Computed values

Calculations on Al₃GaO₆ (R3̄) (R3̄ atomic arrangement with 50% mixed pairs) with WC (remark: doubtful: it includes the strain energy of another functional's geometry) yield an energy per atom referenced to the R3 atomic arrangement of 4.359 meV per atom.

With PBE, we obtain for RuSe2 (Pnnm) (remark: without LO-TO splitting) a top zone-centre optical mode of 272 cm-1.

Calculations on AlGaSc₂O₆ (P6̄m2) with LDA yield a θD from elastic constants of 714.9 K.

Calculations on Ti₃ZrSi₄ (Pm) (under 2 GPa) with r2SCAN yield a largest Ti–ligand distance in the first coordination shell of 2.836 angstrom and a change in cell volume of -1.279 %.

With RPBE, we obtain for a two-dimensional (2D) nanosheet of GaS (+1% in-plane uniaxial strain perpendicular to the shortest lattice vector) an ionisation energy of 6.01 eV.

Calculations on ScGa₂N₃ (P3m1) with LDA yield a volume per atom of 12.2 A^3/atom.

Calculations on GeSiO₄ (Cm) ((100) biaxial strain, ε = -2%) with PBEsol (remark: doubtful) yield an orientationally averaged effective hole mass (harmonic average) of 4.195 m_e.

With PBEsol, we obtain for CoGe (P6₃/mmc) a formation energy from the elements of 0.23 eV atom⁻¹.

With WC, we obtain for LaScO3 (P3m1) a conduction-band effective mass of 1.00 m_e.

Calculations on CaC2-type LaC₂ (+1.6% strain applied along the [001] axis) with r2SCAN (remark: without LO-TO splitting) yield a top zone-centre optical mode of 1666 cm-1.

Calculations on a two-dimensional (2D) nanosheet of HgSbSeS₂ (+3.2% in-plane biaxial strain) with PBE+D3(BJ) yield an ionisation energy of 6.03 eV.

With WC, we obtain for Mo₂W₂S₇Se (Pm) (-3% strain applied along the [010] axis) an orientationally averaged effective hole mass (harmonic average) of 0.766 m_e.

With PBEsol, we obtain for Al₄P₃As (Cm) (-2.4% strain applied along the [010] axis) a theoretical min. direct gap of 1.422 eV.

Calculations on vacancy-ordered double perovskite TiK₂Cl₆ (Fm3̄m) (+0.8% strain applied along the [110] axis) with PET-OMAD-S (machine-learned potential) yield a strain energy of 0.106 meV per atom and a σ (uniaxial, tension positive) of 0.158 GPa.

With PBE, we obtain for NbWGe₂Si₂ (Amm2) a mass density of 8.785 g/cm^3, an avg. NN distance rNN of 2.684 angstrom, a lattice parameter along the a axis of 9.384 angstrom, a lattice constant b of 4.692 angstrom, a unit-cell edge length c of 8.212 angstrom and a mean distance d_avg of the 10 nearest atoms from the Nb site of 2.716 angstrom.

With PBE, we obtain for Cu3Au-type Pt₃Sc a density of states N(E) averaged over approximately EF ± 0.2 eV of 0.710 states/eV per atom, a ⟨vF⟩ of 3.816 10⁵ m/s, a Voigt–Reuss–Hill shear modulus of 94.15 GPa, a modulus of elasticity (Hill average) of 244.2 GPa, an elastic tensor component C11 of 292.7 GPa and an elastic tensor component C12 of 154.2 GPa.

Calculations on α-quartz-type CO₂ with PBE yield a volume per atom of 7.4 A^3/atom. When CO2 (Pa-3) is measured, the volume is 14.82 Å³/atom (150 K, diffraction).

Calculations on Al3BP2As2 (Pmm2) with r2SCAN (remark: doubtful: it includes the strain energy of another functional's geometry) yield a formation energy from the elements of -0.41 eV atom⁻¹.

With HSE06, we obtain for Zn₅CuO₆ (Cm) a net magnetization of 0.08 μ_B/atom.

With PBE, we obtain for HgZnCd₄Mg₂Te₈ (Imm2) a volume per atom of 35.0 A^3/atom.

Calculations on Cs2NbPAs (Immm) with PBE yield a volume per atom of 38.1 A^3/atom.

With PBEsol, we obtain for La4HfZr2O12 (R-3) (+2% uniaxial strain along [11-20], other dimensions held) an orientationally averaged effective hole mass (harmonic average) of 1.070 m_e, a strain energy of 4.661 meV per atom and a σ (uniaxial, tension positive) of 5.854 GPa.

Calculations on Ga₂InPAs₂ (I4̄m2) with MACE-MPA-0 (machine-learned potential) yield a volume per atom of 24.6 A^3/atom.

Calculations on 1T-HfSe2 (P-3m1) (+0.5% biaxial strain in the (0001) plane) with PBE+D3(BJ) yield a min. optical phonon freq. at Γ (imag. as negative) of 99.40 cm-1.

Calculations on NaSbO₃ (P4/mbm) with MACE-MPA-0 (machine-learned potential) (remark: without LO-TO splitting) yield a top zone-centre optical mode of 749 cm-1.

With PBEsol, we obtain for NbTiO₄ (I4̄m2) ((001) biaxial strain, ε = +3.6%) a density of states N(E) averaged over approximately EF ± 0.2 eV of 0.604 states/eV per atom, a spin polarisation near the Fermi level of 42.35 % and a highest spin moment of any atom of 0.278 μB.

With PET-OMat-S (machine-learned potential), we obtain for Sc₃BSn (Pm3̄m) ([111] axis strained by +2%, remaining dimensions unchanged) (remark: without LO-TO splitting) a top zone-centre optical mode of 481 cm-1.

Calculations on CuCo (P-6m2) (on the lattice of RhCo) with PBEsol yield a density of states N(E) averaged over approximately EF ± 0.2 eV of 1.165 states/eV per atom, a ⟨vF⟩ of 2.815 10⁵ m/s, a spin polarisation near the Fermi level of -69.99 % and a highest spin moment of any atom of 1.764 μB.

Calculations on O3-RhNaO₂ (R3̄m) ((0001) biaxial strain, ε = +3%) with r2SCAN yield a theoretical bandgap of 1.47 eV. As measured, unstrained RhNaO2 (R-3m) has a band gap of 1.8 eV (298 K, UV-vis diffuse reflectance).

With PBEsol, we obtain for AlN (P63/mmc) (+0.75% uniaxial strain along [11-20]) a lattice parameter along the a axis of 2.840 angstrom, a unit-cell edge length c of 4.860 angstrom, a mass density of 3.992 g/cm^3, an avg. NN distance rNN of 2.036 angstrom, a distance from nitrogen to the closest atom in its first coordination shell of 2.036 angstrom and a largest N–ligand distance in the first coordination shell of 2.048 angstrom. Experiment gives unstrained AlN (P63mc) a density of 3.25 g/cm³ (ceramic).

Calculations on In4Ga4SSe7 (P3m1) with r2SCAN+D3(BJ) yield a lattice parameter along the a axis of 3.857 angstrom, a unit-cell edge length c of 33.02 angstrom, a mass density of 5.164 g/cm^3 and an avg. NN distance rNN of 2.540 angstrom.

With rev-vdW-DF2, we obtain for FeP (Pnma) (on the lattice of FeAs) a net magnetization of 0.00 μ_B/atom.